CuInSe2:P ([P] = 10^18 cm⁻³, growth temperature 600 °C, anion share 1, Cu share 0.8) / VASP (PBEsol with hybrid band edges) / log10 of the compensating charge concentration in cm⁻³: 20.41 / dopant supersaturation: 0.147 eV
SrIrGa (space group P4/nmm) / r2SCAN / net spin moment: 0.00 μB/atom
Li2NiF4 (space group Cmmm) / r2SCAN / net spin moment: 0.00 μB/atom
BaRh2B2 (space group I4/mmm) / r2SCAN / cell volume per atom: 17.5 Å3/atom; vs measured: volume 17.24 Å³/atom (diffraction)
CaLaGaGeN4 (space group I-4), no spin / r2SCAN / density ρ: 5.63 g/cc / energy of cohesion: 4.87 eV/atom
BiO(NO3) (space group Pcca) / HSE06 / computed smallest valence-to-conduction band separation at the same k-point: 4.13 eV
ScAl (B2) at Al richness 0.8 / VASP (PBEsol) / {100} area fraction: 16.3 % / average WF: 3.67 eV / work function variability: 372 meV / average surface stress: 1.18 N/m
Be2SiO4 (space group I-4) / r2SCAN / density ρ: 3.07 g/cc / energy above the convex hull of competing phases: 109 meV atom⁻¹ / energy of cohesion: 6.28 eV/atom; vs measured: Be2SiO4 (phenakite, R-3): density 2.9 g/cm³
BiIO6 (space group R3) / r2SCAN+rVV10 / density ρ: 6.14 g/cc / energy above the convex hull of competing phases: 277 meV atom⁻¹ / energy of cohesion: 3.02 eV/atom
CuGa5Se8 (space group P-42m) / r2SCAN+rVV10 / formation energy from the elements: -0.66 eV/atom
Pt3Ag/Re(0001) under −1.5% strain at 120 °C / RPBE harmonic vibrations / atop M–CO stretch frequency: 436 cm-1 / vibrational frequency of the C–O stretch of CO on the atop site: 2037 cm-1
SiMe3(NH2), 200 °C / our DFT code (PBE-D3) / transition state energy E_TS on the oxide surface: 0.43 eV / ΔE_rxn on oxide: -0.77 eV / log₁₀(fraction of the slower surface coated): -7.30
Cs2Cd2O3 (001) (space group C2/m) / r2SCAN+rVV10 / E_vac − E_VBM: 2.94 eV
CsKGeO3 (space group C2/m) / r2SCAN / formation energy from the elements: -1.90 eV/atom
cubic Cs2CuSbCl6, interstitial H atom (H_{i}) / r2SCAN+rVV10, against HSE06's band edges / donor level below the CBM: 1.09 eV / acceptor ionization energy ΔE_A from the valence band edge: 0.57 eV / distance of the deepest charge transition level from the closer band edge: 0.57 eV
Tl3TaS4 (space group I-43m) / r2SCAN+rVV10 / computed smallest valence-to-conduction band separation at the same k-point: 2.82 eV; vs measured: band gap 2.7 eV (optical absorption edge)
HfO2: polar orthorhombic HfO2 with 3 Si and 1 H added, and 3 Hf removed, in charge state −1, structure 6adc8f / r2SCAN / energy referenced to the starting point: -2.30 eV
Ba2LaTaO6 (space group C2/m) / r2SCAN / density ρ: 7.08 g/cc / energy above the convex hull of competing phases: -31 meV atom⁻¹ / energy of cohesion: 6.68 eV/atom
hexagonal KLiSO4 / r2SCAN / density ρ: 2.40 g/cc / energy above the convex hull of competing phases: -7 meV atom⁻¹ / energy of cohesion: 4.44 eV/atom; vs measured: density 2.393 g/cm³ (293 K)
SnSe, doped with 10^18.65 cm⁻³ Na, grown at 430 °C with anion share 1 / HSE (33% exact exchange) defect energies in mass action / log10 p (cm^-3): 18.87 / log10 of the compensating charge concentration in cm⁻³: 13.64 / log₁₀ solid solubility (cm⁻³): 19.36 / dopant supersaturation: -0.167 eV
GaAs grown at 650 °C with anion share 0.5, incorporating 40% GaSb and 10^18.85 beryllium atoms per cm³ / VASP (PBEsol with hybrid band edges) (remark: in holes, at the solubility limit) / log10 of the maximum achievable doping in cm⁻³: 19.74
Al2RhV3O12 (space group C2/m), Si substitutional on vanadium (Si_{V}) / r2SCAN, against HSE06's band edges / acceptor ionization energy ΔE_A from the valence band edge: 0.73 eV / distance of the deepest charge transition level from the closer band edge: 0.73 eV
1T-HfS2 (space group P-3m1) / HSE06 / computed smallest valence-to-conduction band separation at the same k-point: 2.78 eV
RaBaPtTe (space group F-43m) / r2SCAN / net spin moment: 0.00 μB/atom
BaLuInO4 (space group Pnma) / r2SCAN / net spin moment: 0.00 μB/atom
Bi2Zr2S7 (space group R-3m), neutral vacant S site (Va_{S}) / r2SCAN+rVV10 / net magnetic moment of the vacancy supercell relative to the pristine supercell: 0.00 μB
LaPt3Zn2 (space group P6/mmm) / r2SCAN / net spin moment: 0.00 μB/atom
Ca3V2O8 (space group C2/m) / r2SCAN / net spin moment: 0.00 μB/atom
AcOBr (001) (space group P4/nmm) / r2SCAN+rVV10 / E_vac − E_VBM: 7.16 eV
C16 Zr2Ni (space group I4/mcm), (100) surface, no spin / r2SCAN / surface energy σ: 2.00 J/m2
Tl11Sm11In2Se24 (space group P-3m1) / HSE06 (remark: 4f levels left out) / computed electronic band gap: 0.52 eV
KPdPb (010) (space group Pnma) / r2SCAN / surface energy σ: 0.39 J/m2